We ran r²SCAN+rVV10 on K2Hg3Ge2Se8 [Aea2, no. 41] and found that its mean Bader charge on potassium atoms is 0.82 e, its mean Bader charge on mercury atoms is 0.41 e, its mean Bader charge on germanium atoms is 1.04 e and its mean Bader charge on selenium atoms is -0.62 e.
We ran r2SCAN meta-GGA on UIr2Ge2 [P4/nmm, no. 129] and found that its color coordinate L* is 75, its redness (a*) is 3, its CIELAB b* is 4 and its CIELAB chroma C* is 5.
When Ca3AgGe3 [Cmcm, no. 63] is calculated with r2SCAN meta-GGA, the Drude plasma frequency is 2.56 eV, the Fermi velocity v_F (rms) is 6.30 ×10⁵ m/s, the resistivity–mean free path product (ρλ) is 47.7 ×10⁻¹⁶ Ω m², the ω_p,min is 0.69 eV, the largest intraband plasma frequency is 3.87 eV and the ρλ along the most favorable axis is 20.8 ×10⁻¹⁶ Ω m².
We ran r2SCAN meta-GGA on AgNb2F11 [Ibam, no. 72] and found that its bulk modulus B is 27.5 GPa.
When YHf5N6 [C2/m, no. 12] is calculated with r2SCAN meta-GGA, the ε_2 at 3 eV excluding the intraband (Drude) term is 0.57 and the ε_2 at 5 eV excluding the intraband (Drude) term is 2.8.
We ran r2SCAN meta-GGA on Ca3GaN [Pm-3m, no. 221] and found that its G-modulus is 40.4 GPa, its modulus of elasticity is 97.3 GPa, its Poisson's ratio ν is 0.20, its density is 2.96 g/cm^3, its bulk modulus B is 54.8 GPa and its universal anisotropy index (5G_V/G_R + K_V/K_R − 6) is 0.03.
When Ba3Fe2Sn7 [Cmmm, no. 65] is calculated with r2SCAN meta-GGA, the formation energy per atom is -0.3 eV per atom.
We ran r2SCAN meta-GGA on beta-NaFeO2-type lithium gallium disulfide and found that its mean Bader charge on lithium atoms is 0.89 e, its mean Bader charge on gallium atoms is 1.34 e and its mean Bader charge on sulfur atoms is -1.12 e.
When Y5Ge3 [P63/mcm, no. 193] is calculated with r2SCAN meta-GGA, the formation energy per atom is -0.9 eV per atom. In experiments on it, the formation enthalpy is -719 kJ/mol (give or take 0.052, at 298 K).
We ran r2SCAN meta-GGA on CoPtSn4 [P4/mmm, no. 123] and found that its Co 3d electron count per atom (filled states) is 8.1, its occupied Co 3d band center relative to the Fermi level is -1.53 eV, its Pt 5d electron count per atom (filled states) is 9.0, its occupied Pt 5d band center relative to the Fermi level is -4.12 eV, its Sn 5s electron count per atom (filled states) is 1.4 and its occupied Sn 5s band center relative to the Fermi level is -7.79 eV.
We ran r2SCAN meta-GGA on La5CuAg4 [P4/mmm] and found that its La 5d PDOS at E_F (states/eV/La atom) is 1.05, its La 4f PDOS at E_F (states/eV/La atom) is 0.12, its Cu 3d PDOS at E_F (states/eV/Cu atom) is 0.12 and its Ag 4d PDOS at E_F (states/eV/Ag atom) is 0.066.
When Ni5Ir4Ga4 [I4/m] is calculated with r2SCAN meta-GGA, the Drude plasma frequency is 2.87 eV, the Fermi velocity v_F (rms) is 2.54 ×10⁵ m/s, the resistivity–mean free path product (ρλ) is 17.9 ×10⁻¹⁶ Ω m², the ω_p,min is 2.78 eV, the largest intraband plasma frequency is 3.03 eV and the ρλ along the most favorable axis is 13.9 ×10⁻¹⁶ Ω m².
When La3Ni2Ge3 [Cmcm, no. 63] is calculated with r2SCAN meta-GGA, the mean interband ε″ (800–2500 nm) is 28.
We ran r2SCAN meta-GGA on SrAgIn6 [P4/mmm, no. 123] and found that its bulk modulus K is 46 GPa.
We ran r²SCAN+rVV10 shifted to the HSE06 gap on Rb2VSe5 [C2, no. 5] and found that its calculated absorption onset relative to the band gap is 0.13 eV, its E_onset (direct absorption, α = 10/μm) is 1.59 eV and its ideal PCE at 0.5 μm absorber thickness (direct transitions only) is 29.3 %.
When C5H8FNO2 [P212121] is calculated with HSE06 hybrid DFT, the calculated band gap E_g is 7.0 eV.
When MgZr6In [Pm-3] is calculated with r2SCAN meta-GGA, the bulk modulus K is 92 GPa.
We ran r2SCAN meta-GGA on Nb14WIr [Cmmm, no. 65] and found that its Nb 4d PDOS at E_F (states/eV/Nb atom) is 0.88, its W 5d PDOS at E_F (states/eV/W atom) is 0.50 and its Ir 5d PDOS at E_F (states/eV/Ir atom) is 0.30.
We ran r²SCAN+rVV10 shifted to the HSE06 gap on K(NH3)OH [C2/m, no. 12] and found that its static index of refraction (electronic only) is 1.51, its high-frequency dielectric constant is 2.28, its optical constant n at 589 nm is 1.52, its optical anisotropy Δn in the long-wavelength limit is 0.012, its birefringence Δn at 589 nm is 0.012 and its V-number is 55.
When Pr5C2Cl9 [P-1, no. 2] is calculated with r2SCAN meta-GGA (remark: 4f levels left out), the energy above the convex hull is 0.0 meV atom⁻¹ and the density is 4.45 g/cm^3.
When NaCdNpBr6 [P-31c, no. 163] is calculated with r²SCAN+U, the μ_0M is 0.16 T.
When Na3CuSb3 [C2/m] is calculated with r²SCAN+rVV10, the DOS at E_F is 0.23 per eV per atom.
When RbOsO4F [C2/m, no. 12] is calculated with r2SCAN meta-GGA, the minimum Os–O interatomic distance is 1.71 Å, the minimum Os–F interatomic distance is 2.12 Å and the minimum Rb–F interatomic distance is 2.68 Å.
We ran r2SCAN meta-GGA on LaPd4Au2 [I4/mmm, no. 139] and found that its NN Pd–Pd separation is 2.74 Å, its NN Au–Au separation is 2.75 Å and its minimum La–Pd interatomic distance is 2.89 Å.